First-principles data

With GW (G0W0@PBE), we obtain for zincblende ZnO a calculated band gap of 1.9 eV. When ZnO (F-43m) is measured, the band gap is 3.27 eV (zinc blende).
With GGA-PBEsol, we obtain for PtSi (P4/nmm) a calculated band gap of 0.0 eV. In the lab, PtSi (phase not stated) shows a band gap of 0 eV (metallic, no gap).
Calculations on InTe (P63/mmc) (at 2 GPa) with HSE06@PBE yield a calculated band gap of 0.6 eV. Experiment gives InTe (P63/mmc) a band gap of 2.1 eV (film, 1 layer, scanning tunnelling spectroscopy).
Calculations on ordered In0.5GaAl0.5O3 (R3) (-1.5% (0001) biaxial strain) with DFT-LDA yield a calculated band gap of 2.7 eV.
Calculations on SbInSe2Te (R3m) with r²SCAN+D3(BJ) yield a calculated band gap of 0.2 eV.
With DFT-LDA, we obtain for Ca3MgF8 (Cmmm) a calculated band gap of 6.2 eV.
Calculations on AuAlSn2O6 (Pmm2) (at 5 GPa) with GGA-PBE yield a calculated band gap of 0.0 eV.
With DFT-LDA, we obtain for Ta2O5 (Cmmm) (relaxed from Cmmm) a calculated band gap of 2.1 eV. As measured, Ta2O5 (Amm2) has a band gap of 4.0 eV (powder, diffuse reflectance).